Benchmark for TlAgSe (Pnma)

Density
- experiment: 8.93 g/cm³ (TiNiSi type, X-ray diffraction)
- calculated, optB86b-vdW: 8.92 g/cm³
- calculated, HSE06+D3: 9.33 g/cm³
- calculated, HSE06: 8.634 g/cm³
- calculated, HSEsol: 9.14 g/cm³
- calculated, vdW-DF-cx: 9.14 g/cm³
- calculated, r2SCAN: 8.74 g/cm³
- calculated, PBE: 8.528 g/cm³
- calculated, r²SCAN+rVV10: 8.99 g/cm³

Volume
- experiment: 25.11 Å³/atom (diffraction)
- calculated, r²SCAN+rVV10: 24.09 Å³/atom
- calculated, PET-MAD-S 1.6 (machine-learned potential): 25.02 Å³/atom
- calculated, HSEsol: 23.7 Å³/atom
- calculated, HSE06: 25.08 Å³/atom
- calculated, PET-OMat-S (machine-learned potential): 25.33 Å³/atom
- calculated, PET-OMAD-S (machine-learned potential): 23.4 Å³/atom
- calculated, vdW-DF-cx: 23.69 Å³/atom
- calculated, r²SCAN+SOC: 24.64 Å³/atom
- calculated, PBEsol: 23.38 Å³/atom
- calculated, SevenNet-l3i5 (machine-learned potential): 25.57 Å³/atom
- calculated, r2SCAN: 24.77 Å³/atom
- calculated, PBE: 25.39 Å³/atom
- calculated, LDA: 22.82 Å³/atom
- calculated, HSE06+D3: 23.21 Å³/atom

Formation energy
- experiment: -74.3 kJ/mol, or -0.2567 eV/atom (formation enthalpy, 298 K, EMF)
- calculated, PET-OMat-S (machine-learned potential): -0.254 eV/atom
- calculated, vdW-DF-cx: -0.221 eV/atom
- calculated, r²SCAN+rVV10: -0.304 eV/atom
- calculated, r2SCAN: -0.314 eV/atom
- calculated, PBEsol: -0.212 eV/atom
- calculated, PBE: -0.244 eV/atom
- calculated, HSE06: -0.307 eV/atom
- calculated, HSE06+D3: -0.287 eV/atom
- calculated, HSEsol: -0.288 eV/atom
- calculated, PET-MAD-S 1.6 (machine-learned potential): -0.329 eV/atom
- calculated, optB86b-vdW: -0.232 eV/atom